Simulation summary

DFT-LDA gives SiSeS (#115) (on the lattice of GeSeS) a theoretical minimum direct band gap of 0.456 eV.
DSH gives cinnabar-type mercury monoxide (+1.5% biaxial strain in the (10-10) plane) a theoretical minimum direct band gap of 3.485 eV.
r2SCAN50 gives Rb₂Pb₂AsP (#160) a theoretical minimum direct band gap of 2.188 eV.
HSE06@PBE gives LaYTa2O8 (C2) (+1% biaxial strain in the (001) plane) a theoretical minimum direct band gap of 6.181 eV.
DD-RSH-CAM gives LiAlSe₂ (lithium aluminum diselenide) (#122) (-0.8% uniaxial strain along [100]) a theoretical minimum direct band gap of 4.582 eV. When unstrained LiAlSe2 (Pna21) is measured, the band gap is 3.6 eV (powder, optical band gap).
hybrid DFT (HSE06) gives CaGeSe₂O₈ (#166) (on the lattice of CaGeS2O8) a theoretical minimum direct band gap of 4.283 eV.
DSH gives octafluoronaphthalene (C₁₀F₈) (at 0.5 GPa) a theoretical minimum direct band gap of 5.872 eV.
hybrid DFT (HSE06) predicts that Ga₃AlPAs₃ (#156) (+2% biaxial strain in the (10-10) plane, other dimensions held) has a theoretical minimum direct band gap of 1.498 eV.
hybrid DFT (HSE06) predicts that ZrPtSnSe₆ (#156) has a theoretical minimum direct band gap of 1.243 eV.
hybrid DFT (HSE06) predicts that Cs₂Rh₂NiS₄ (#67) (-2.4% biaxial strain in the (001) plane) has a theoretical minimum direct band gap of 0.674 eV.
rSCAN gives CuGaSe2 (P42/m) a theoretical minimum direct band gap of 2.379 eV. As measured, CuGaSe2 (chalcopyrite, I-42d) has a band gap of 1.72 eV.
RS-DDH gives RbKCdTe (#216) a theoretical minimum direct band gap of 2.093 eV.
HSEsol predicts that W₄Te₃Se₅ (#8) has a theoretical minimum direct band gap of 1.486 eV.
HSE06+D3(BJ) gives Al₂B₄N₃As₃ (#38) (on the lattice of Ga2B4N3As3) a theoretical minimum direct band gap of 1.442 eV and a directional harmonic mean hole mass ⟨1/mh*⟩⁻¹ of 0.463 mₑ.
DFT-LDA predicts that SiBr₄ (silicon(IV) bromide) (#217) (at 1 GPa) has a theoretical minimum direct band gap of 3.820 eV.
vdW-DF-C09 gives Sc6SiC2I6 (C2/m) (remark: doubtful: the gap is so narrow that the bands may be crossed or inverted) a theoretical minimum direct band gap of 0.471 eV.